Simulation summary

Q: What does SevenNet-l3i5 (machine-learned potential) give for orthorhombic perovskite barium titanium oxide?
A: The volume is 13.6 Å³/atom.
When it is measured, the volume is 12.85 Å³/atom (diffraction).

Q: What does HSE06 give for monoclinic lithium metatitanate (No. 15) (on the lattice of Li2ZrO3)?
A: The calculated band gap is 3.67 eV.

Task: estimate the PBE+D3(BJ) result for trigonal In₂SSe (No. 156) (at 3 GPa).
Answer: lattice constant a 3.879 Å, lattice constant c 15.69 Å, density 5.532 g/cm³, mean distance to the nearest neighbour 2.567 Å, shortest distance from S to its first shell of neighbours 2.519 Å and longest distance from S to its first shell of neighbours 2.520 Å

Task: estimate the Stillinger-Weber (force field) result for monoclinic Cd₃Se₄Zn (No. 8).
Answer: lowest optical phonon at the zone centre (negative if imaginary) 57.46 cm⁻¹

Task: estimate the GW (G0W0 from PBEsol) result for trigonal zirconium(IV) sulfide (No. 164).
Answer: calculated band gap 1.46 eV
Experimentally, it has a band gap of 1.68 eV (n-type).

Task: estimate the revPBE result for tetragonal GeSi₂Sn (No. 115) (+2% biaxial strain in the (001) plane).
Answer: lowest optical phonon at the zone centre (negative if imaginary) 83.08 cm⁻¹

Q: What does PBEsol give for hexagonal Br₃CsTi (No. 194) (+2% biaxial strain in the (0001) plane)?
A: The lattice constant a is 7.845 Å, the lattice constant c is 5.796 Å, the density is 4.521 g/cm³, the mean distance to the nearest neighbour is 2.854 Å, the shortest distance from Br to its first shell of neighbours is 2.638 Å and the longest distance from Br to its first shell of neighbours is 2.638 Å.
When unstrained Br3CsTi (P63/mmc) is measured, a = 7.656, c = 6.357 Å (diffraction).

Task: estimate the optB88-vdW result for Sn2SeTe3 (P3m1).
Answer: density of states within about 0.2 eV of the Fermi level 0.548 states/eV per atom

Q: What does PBEsol give for an isolated sheet of Br₆FeV (+0.8% biaxial strain in its plane) (remark: not the ground state)?
A: The mean distance to the nearest neighbour is 2.494 Å, the height between the outermost atoms is 2.863 Å, the shortest distance from Br to its first shell of neighbours is 2.489 Å and the longest distance from Br to its first shell of neighbours is 2.534 Å.

Task: estimate the Stillinger-Weber (force field) result for hexagonal zinc telluride (No. 186) (+1.5% uniaxial strain along [11-20]).
Answer: volume 28.5 Å³/atom
As measured, unstrained ZnTe (F-43m) has a volume of 28.22 Å³/atom (diffraction).

Q: What does HSE06@PBE give for cubic Li₂NbO₆Ta (No. 225) (at 2.5 GPa)?
A: The calculated smallest direct gap is 3.859 eV.

Task: estimate the PET-OMAD-S (machine-learned potential) result for monoclinic C₃Ta₂W (No. 12).
Answer: lowest optical phonon at the zone centre (negative if imaginary) -76.96 cm⁻¹

Task: estimate the LDA (VWN) result for monoclinic Ir₂PtSi₄Ti (No. 6).
Answer: density of states within about 0.2 eV of the Fermi level 0.432 states/eV per atom

Q: What does PBEsol give for orthorhombic magnesium silicon nitride (No. 33) (+3% uniaxial strain along [100])?
A: The electron effective mass is 0.35 m_e.

Q: What does MACE-MPA-0 (machine-learned potential) give for orthorhombic Al₃La₂O₉Y (No. 65)?
A: The lowest optical phonon at the zone centre (negative if imaginary) is -79.45 cm⁻¹.

Q: What does PBE give for orthorhombic GeNi₂SiTi₂ (No. 31) (remark: doubtful: the average over energy may be far from the value at the Fermi level itself, and can even change the other way)?
A: The density of states within about 0.4 eV of the Fermi level is 0.571 states/eV per atom.

Q: What does PBE give for MgYAuPb (F-43m) (+2% biaxial strain in the (001) plane, other dimensions held)?
A: The calculated band gap is 0.00 eV.

Q: What does LDA give for orthorhombic AsPTa₂ (No. 44) (-2.25% biaxial strain in the (001) plane)?
A: The density of states within about 0.2 eV of the Fermi level is 0.142 states/eV per atom.

Q: What does PET-OMAD-S (machine-learned potential) give for trigonal copper indium oxide (No. 156) (+3% uniaxial strain along [0001])?
A: The volume is 13.8 Å³/atom.
In the lab, unstrained CuInO2 (R-3m) shows a volume of 13.60 Å³/atom (diffraction).

Q: What does CHGNet 0.3.0 (machine-learned potential) give for NaBaNbBiO6 (F-43m) (at 12 GPa)?
A: The volume is 14.1 Å³/atom.

Q: What does HSE06@PBE give for NaCl-type strontium telluride (+3% biaxial strain in the (001) plane, other dimensions held)?
A: The calculated smallest direct gap is 3.294 eV.
Experiment gives unstrained SrTe (Fm-3m) a smallest direct gap of 3.6 eV (optical spectroscopy).

Task: estimate the r2SCAN result for trigonal CGe₂Si (No. 156).
Answer: density of states within about 0.2 eV of the Fermi level 0.378 states/eV per atom and mean Fermi velocity 6.869 10⁵ m/s

Q: What does MACE-MPA-0 (machine-learned potential) give for L11 CuNi (No. 166) (-1.2% biaxial strain in the (0001) plane)?
A: The volume is 11.2 Å³/atom.

Q: What does PBE+D3(BJ) give for ZrTiSn2S8 (P2/m) (+1.6% biaxial strain in the (001) plane, other dimensions held)?
A: The mean distance to the nearest neighbour is 2.526 Å, the shortest distance from S to its first shell of neighbours is 2.468 Å and the longest distance from S to its first shell of neighbours is 2.641 Å.

Q: What does rigid-ion Morse (force field) give for rock salt calcia?
A: The volume is 13.6 Å³/atom.
Experimentally, it has a volume of 13.94 Å³/atom (298 K, diffraction).

Task: estimate the GLLB-SC result for tetragonal Ba₂O₆SnTi (No. 99) (+3% uniaxial strain along [110]).
Answer: calculated smallest direct gap 4.964 eV

Q: What does r2SCAN give for orthorhombic Cr₂O₄Sn (No. 40)?
A: The largest spin moment on one atom is 2.920 μB.

Q: What does HSE06@PBE give for tetragonal BaHf₂O₆Sr (No. 123) (+2% biaxial strain in the (100) plane)?
A: The calculated band gap is 5.30 eV.

Task: estimate the PBEsol result for tetragonal Hf₂O₉Sr₃Ta (No. 123).
Answer: formation energy -3.30 eV/atom

Task: estimate the r²SCAN+rVV10 result for rhombohedral CoPSe₃ (No. 148).
Answer: formation energy -0.19 eV/atom

Task: estimate the PBEsol result for orthorhombic AuInNiZr₂ (No. 65).
Answer: volume 18.3 Å³/atom

Q: What does rVV10 give for α-SnS (Pnma)?
A: The volume is 26.0 Å³/atom.
As measured, it has a volume of 24.19 Å³/atom (diffraction).